Calculated properties

Ru3SiGe4 [P3m1], -1.5% biaxial strain in the (0001) plane
functional: SCAN
calculated bandgap: 0.0 eV

InGaAlAs3 [P3m1]
functional: hybrid DFT (HSE06)
calculated bandgap: 0.7 eV

ordered Cd0.5Zn0.5Te [#160]
functional: DFT (r2SCAN)
calculated bandgap: 1.3 eV

silver cobalt oxide (AgCoO2) [#123], at 8 GPa
functional: SCAN
remark: not the ground state
calculated bandgap: 0.0 eV

Cu2 K1 Nb1 Se4 [#40], -2.4% biaxial strain in the (001) plane
functional: PBEsol0
calculated bandgap: 2.9 eV

ordered LiTa0.5Nb0.5O3 [#148], at 3 GPa
functional: DFT (PBEsol)
calculated bandgap: 2.7 eV

rock salt strontium sulphide
functional: GW (G₀W₀@LDA)
calculated bandgap: 4.2 eV
experiment: band gap 4.1 eV

Al2 Bi1 La1 O6 [#121]
functional: HSEsol
calculated bandgap: 3.6 eV

H4 Na2 Pt1 [#139]
functional: DFT (PBEsol)
calculated bandgap: 2.0 eV

ordered AlP0.5As0.25Sb0.25 [#25], +2% uniaxial strain along [010]
functional: PBEsol0
calculated bandgap: 1.8 eV

polar orthorhombic hafnia [#29]
functional: GW (G₀W₀@PBE)
calculated bandgap: 5.9 eV
experiment: HfO2 (P21/c): band gap 5.9 eV

Ag3 Cu3 Sn2 [#25], +2% biaxial strain in the (001) plane
functional: DFT (PBEsol)
calculated bandgap: 0.0 eV

Ge1 O6 Si1 Sn1 [#3]
functional: hybrid DFT (HSE06)
calculated bandgap: 4.8 eV

GaVTe4 [P2/m]
functional: optB88-vdW
calculated bandgap: 0.0 eV

ordered HgS0.25Se0.75 [#156], -2.4% biaxial strain in the (0001) plane
functional: hybrid DFT (HSE06)
calculated bandgap: 0.0 eV

Y2FeCo3B4 [C222], +3.6% uniaxial strain along [001]
functional: DFT (PBEsol)
calculated bandgap: 0.0 eV

Sc4GaN5 [I4/m]
functional: MS2
calculated bandgap: 0.9 eV

Al1 N2 Y1 [#12]
functional: DFT (PBEsol)
calculated bandgap: 2.0 eV

S1 Se1 Zr1 [#156], +2.4% uniaxial strain along [11-20]
functional: GW (G₀W₀@PBE)
calculated bandgap: 1.0 eV
experiment: unstrained S1 Se1 Zr1 (alloy, P-3m1): band gap 1.32 eV (optical absorption)

Zn4Te3S [Cm], +1% uniaxial strain along [010]
functional: MS2
calculated bandgap: 0.9 eV

Cl5 Cs3 Zn1 [#140], +1.5% uniaxial strain along [100]
functional: DFT (PBEsol)
calculated bandgap: 4.4 eV

Cd2 Cu1 O3 [#71]
functional: PW91
calculated bandgap: 0.0 eV

silver chromium disulfide (AgCrS2) [#160], +2% uniaxial strain along [0001]
functional: HSE03
calculated bandgap: 1.4 eV

Hg1 Pb1 Se2 [#156]
functional: r²SCAN0
calculated bandgap: 1.7 eV

Al3 As2 Sb1 [#44], +1.6% uniaxial strain along [100]
functional: hybrid DFT (HSE06)
calculated bandgap: 1.8 eV

lanthanum scandate (LaScO3) [#167], at 2 GPa
functional: DFT (LDA)
calculated bandgap: 4.0 eV
experiment: LaScO3 (Pnma) at ambient pressure: band gap 6.0 eV (onset of optical conductivity)

Cs1 Hf1 I6 Rb1 [#216]
functional: hybrid DFT (HSE06)
calculated bandgap: 3.0 eV

Ga1 Si1 [#186], at 2 GPa
functional: DFT (LDA)
calculated bandgap: 0.0 eV

Pt1 Si2 Ta1 [#31]
functional: rVV10
calculated bandgap: 0.0 eV

ordered ReS1.5Te0.5 [#44]
functional: r²SCAN+rVV10
calculated bandgap: 0.0 eV

CSi2O6 [C2]
functional: GW (G₀W₀@PBE)
calculated bandgap: 9.3 eV

ordered Mg0.2Zn0.8O [#82]
functional: RPBE
calculated bandgap: 1.3 eV
experiment: Mg0.2Zn0.8O (wurtzite, P63mc): band gap 3.58 eV (film, 300 K, UV-Vis transmittance and reflectance)